Simulation summary

HSE gives a RhSr₂(110) slab (Fm3̄m, no. 225) (10.2 Å thick film) a theoretical band gap of 0.00 eV.
PET-OMat-S (machine-learned potential) gives an AlAgAu₂(110) slab (P4/mmm, no. 123) (8.7 Å thick film) a surface energy of 0.74 J/m².
HSE predicts that Sc₂Te₃ (R3̄c, no. 167) has a mean electron effective mass of 0.53 electron masses.
PET-MAD-S 1.6+D3(BJ) (machine-learned potential) predicts that Sn₄HfSSe₉ (Cm, no. 8) has a lowest optical phonon at the zone centre (negative if imaginary) of 31.00 cm⁻¹.
r2SCAN+rVV10 gives Sn-site Si in L12 SnPd₃ (substituted fraction x = 1/8) a substitution energy of 0.70 eV.
HISS+SOC predicts that neutral S on the Se site (site 2 of 2) in Cd₇S₄Se₂Te (R3m, no. 160) (supercell of 42 atoms) has a theoretical widest gap near the Fermi level of 0.612 eV and a theoretical gap between filled and empty levels of 0.612 eV.
HSE predicts that a neutral S vacancy (site 2 of 4) in a sheet of Hf4ZrS8Te2 (30-atom cell) has a theoretical widest gap near the Fermi level of 0.552 eV and a theoretical gap between filled and empty levels of 0.552 eV.
GGA-PBEsol predicts that Li-site Na in TlLiCs₂Cl₆ (Fm3̄m, no. 225) (substituted fraction x = 1/4) has a theoretical widest gap near the Fermi level of 3.099 eV and a theoretical gap between filled and empty levels of 1.668 eV.
As measured, Cu3Pt (Pm-3m) has a formation enthalpy of -43.19 kJ/mol (powder, direct synthesis calorimetry). N12 gives Cu₃Pt (R3̄m, no. 166) (remark: doubtful: it includes the strain energy of another functional's geometry) a formation energy of -0.07 eV per atom.
v2-sregTM gives Cu₂Ni₃Co₂ (Cm, no. 8) a density of states within about 0.4 eV of the Fermi level of 0.966 states/eV per atom, a spin polarisation near the Fermi level of -64.72 % and a largest spin moment on one atom of 1.769 μB.
optPBE-vdW gives Sb-site P in Zn₂Ni₉Sb (P4/mmm, no. 123) (substituted fraction x = 1/4) (remark: doubtful: it includes the strain energy of another functional's geometry) a substitution energy of -0.37 eV.
r²SCAN gives Ga₂MnO₄ (C2/m, no. 12) (remark: not the ground state) a net magnetic moment of 0.71 μB per atom.